W2SSe3 (space group P-3m1)
functional: r2SCAN+D3(BJ)
theoretical smallest valence-to-conduction band gap at the same k-point: 0.970 eV

YLaS3 (space group P3m1), uniaxially strained by +1.2% along [0001]
functional: HSE06
theoretical smallest valence-to-conduction band gap at the same k-point: 3.154 eV
observed: unstrained YLaS3 (P21/m): band gap 2.0 eV (at an unstated temperature)

SnO, ultrathin sheet, +1.2% uniaxial strain along the shortest lattice vector
functional: HSEsol
theoretical smallest valence-to-conduction band gap at the same k-point: 4.013 eV

YGa5N6 (space group Cm)
functional: PBEsol
theoretical smallest valence-to-conduction band gap at the same k-point: 1.783 eV

Ga4TeSe3 (space group P3m1), +1.5% uniaxial strain along [1-100]
functional: PBE+D3(BJ)
theoretical smallest valence-to-conduction band gap at the same k-point: 0.335 eV

VTaSc2O8 (space group I-4)
functional: r²SCAN
theoretical smallest valence-to-conduction band gap at the same k-point: 2.879 eV

Al2GaInO6 (space group Cm), (010)-plane biaxial strain: -3%
functional: r²SCAN
theoretical smallest valence-to-conduction band gap at the same k-point: 4.000 eV

Mo2SSe3 (space group P3m1), +0.75% biaxial strain in the (0001) plane
functional: LDA
theoretical smallest valence-to-conduction band gap at the same k-point: 1.177 eV

AlPO4 (space group I-4), +2.4% uniaxial strain along [110]
functional: revPBE
theoretical smallest valence-to-conduction band gap at the same k-point: 5.918 eV

cubic ZnS, uniaxially strained by -0.8% along [110]
functional: GW (G0W0@PBE)
theoretical smallest valence-to-conduction band gap at the same k-point: 3.095 eV
observed: unstrained ZnS (zinc-blende, F-43m): band gap 3.67 eV (298 K, direct, optical absorption)

ε-FeSi (space group P213)
functional: HSEsol
theoretical smallest valence-to-conduction band gap at the same k-point: 1.465 eV
observed: smallest direct gap 0.08 eV (single crystal, 4.2 K, infrared reflectivity and THz spectroscopy)

NbInN2Br2, ultrathin sheet
functional: HSE06
theoretical smallest valence-to-conduction band gap at the same k-point: 2.220 eV